DFT results

Formula, Space group, System, Functional, Remark, Result, measured
MgAg2Cu, Fmmm, -, hybrid DFT (HSE06), -, density of states within about 0.4 eV of the Fermi energy 0.252 states/eV per atom, -
Pt6Ge3Si, C2/m, "neutral platinum monovacancy (V_Pt) (next to 3 Ge, 4 Pt and 2 Si), 30-site supercell", hybrid DFT (HSE06), -, density of states within about 0.4 eV of the Fermi energy 0.282 states/eV per atom, -
Ti2Mo3Si4, P21/c, -, HSE03, -, density of states within about 0.4 eV of the Fermi energy 0.538 states/eV per atom, -
Co7Ni, Fm-3m, "iridium incorporated on the cobalt sublattice (Ir_Co) (next to 12 Co), 1.79% Ir doping", r2SCAN+rVV10, -, density of states within about 0.4 eV of the Fermi energy 0.869 states/eV per atom; spin polarization near EF -69.77 %; net spin magnetic moment per cell 108 μ_B; largest local magnetic moment (spin contribution) 1.964 μ_B, -
BaW4O12, Im-3m, -, rev-vdW-DF2, -, density of states within about 0.4 eV of the Fermi energy 0.165 states/eV per atom, -
Pd3Nb6S17Br, Cm, -, OFR2, -, density of states within about 0.4 eV of the Fermi energy 0.181 states/eV per atom, -
CaMgIn, P31m, "neutral Ca-on-Mg antisite, 27-atom cell", r2SCAN-L, -, density of states within about 0.4 eV of the Fermi energy 0.594 states/eV per atom, -
La5Sn3I, P63/mcm, "Te substituting for I, 1 in 4", r2SCAN+SOC, -, density of states within about 0.4 eV of the Fermi energy 0.774 states/eV per atom, -
LaMoO4, C2/c, "S substituting for O (4-fold site), 1 in 16", DFT-PBEsol, -, density of states within about 0.4 eV of the Fermi energy 0.369 states/eV per atom; spin polarization near EF 38.84 %; net spin magnetic moment per cell 3.984 μ_B; largest local magnetic moment (spin contribution) 0.582 μ_B, -
Ir5Au, P2/m, -, TPSS, -, density of states within about 0.4 eV of the Fermi energy 1.231 states/eV per atom, -
Rh2Pt9Au, P4/mmm, "Ag substituting for Rh, 1 in 4", DFT-PBEsol, -, density of states within about 0.4 eV of the Fermi energy 1.394 states/eV per atom, -
A15 V3Al, -, "rhenium incorporated on the aluminum sublattice (Re_Al), 12.5% Re doping", hybrid DFT (HSE06), -, density of states within about 0.4 eV of the Fermi energy 0.981 states/eV per atom, -
GaAlNP, P-4m2, "lead incorporated on the aluminum sublattice (Pb_Al), substituted fraction x = 1/8", DFT (LDA), -, density of states within about 0.4 eV of the Fermi energy 0.074 states/eV per atom, -
TiTa2Sb, P42/mmc, -, LAK, -, density of states within about 0.4 eV of the Fermi energy 0.915 states/eV per atom, -
LaRhSi2, P21/m, -, HSEsol, -, density of states within about 0.4 eV of the Fermi energy 0.448 states/eV per atom, -
GeSi6C, Pmm2, "tin incorporated on the silicon sublattice (Sn_Si) (site 1 of 6), substituted fraction x = 1/48", SG4, -, density of states within about 0.4 eV of the Fermi energy 0.121 states/eV per atom, -
WOF3, -, "vanadium incorporated on the tungsten sublattice in a sheet, substituted fraction x = 1/4", DFT (r2SCAN), -, density of states within about 0.4 eV of the Fermi energy 0.233 states/eV per atom; spin polarization near EF 3.39 %; net spin magnetic moment per cell 0.230 μ_B; largest local magnetic moment (spin contribution) 0.996 μ_B, -
Sc2Te, I4/mmm, "yttrium incorporated on the scandium sublattice (Y_Sc) (5-fold site), substituted fraction x = 1/20", hybrid DFT (HSE06), -, density of states within about 0.4 eV of the Fermi energy 0.700 states/eV per atom, -
TiS, P-6m2, -, SOGGA, -, density of states within about 0.4 eV of the Fermi energy 0.335 states/eV per atom, -
Cu14ZnIn, P4/mmm, "neutral copper monovacancy (V_Cu) (site 1 of 5), 32-site supercell", DFT (r2SCAN), -, density of states within about 0.4 eV of the Fermi energy 0.295 states/eV per atom, -
ScIn, P4/mmm, "neutral scandium monovacancy (V_Sc), 32-site supercell", DFT (r2SCAN), -, density of states within about 0.4 eV of the Fermi energy 0.758 states/eV per atom, -
Nb4AuSiC2, P-6m2, "neutral carbon monovacancy (V_C), 32-site supercell", DFT-PBEsol, -, density of states within about 0.4 eV of the Fermi energy 0.541 states/eV per atom, -
Hf2NiAl3, P63/mmc, -, DFT (LDA), -, density of states within about 0.4 eV of the Fermi energy 0.843 states/eV per atom, -
AgZnGa, P3m1, -, hybrid DFT (HSE06), -, density of states within about 0.4 eV of the Fermi energy 0.297 states/eV per atom, -
Ba3SrMg8, R3m, "lithium incorporated on the magnesium sublattice (Li_Mg) (site 4 of 4), substituted fraction x = 1/32", hybrid DFT (HSE06), -, density of states within about 0.4 eV of the Fermi energy 0.763 states/eV per atom, -
Ir3Pt, P4/mmm, "neutral Ir vacancy (next to 12 Ir), 48-atom cell", DFT-PBEsol, -, density of states within about 0.4 eV of the Fermi energy 1.080 states/eV per atom, -
MgV2O4, Imma, -, DFT-PBEsol, -, density of states within about 0.4 eV of the Fermi energy 0.462 states/eV per atom; spin polarization near EF 80.26 %; largest local magnetic moment (spin contribution) 1.739 μ_B, "MgV2O4 (tetragonally distorted spinel, I-4m2): ordered moment = 0.47 μB (for V, neutron diffraction)"
PtCuAl6, Pmmm, "gold incorporated on the platinum sublattice (Au_Pt), 25% Au doping", DFT (r2SCAN), "doubtful: the k-mesh, or the interpolation on it, may be too coarse", density of states within about 0.4 eV of the Fermi energy 0.336 states/eV per atom, -
ScZnIn2, Cmcm, "neutral zinc monovacancy (V_Zn), 32-site supercell", hybrid DFT (HSE06), -, density of states within about 0.4 eV of the Fermi energy 0.367 states/eV per atom, -
Co2Zr3Ge4, C2/m, -, hybrid DFT (HSE06), -, density of states within about 0.4 eV of the Fermi energy 0.419 states/eV per atom, -
epsilon-Fe, -, "substitutional niobium impurity (Nb_Fe), substituted fraction x = 1/36", MVS, -, density of states within about 0.4 eV of the Fermi energy 1.075 states/eV per atom; spin polarization near EF -70.93 %; net spin magnetic moment per cell 97.34 μ_B; largest local magnetic moment (spin contribution) 2.941 μ_B, -
HfZrTiTe3Se3, Cm, -, rev-vdW-DF2, -, density of states within about 0.4 eV of the Fermi energy 0.353 states/eV per atom; ΔE_mix vs. Cm HfZrTiTe6 and Cm HfZrTiSe6 0.263 meV per atom, -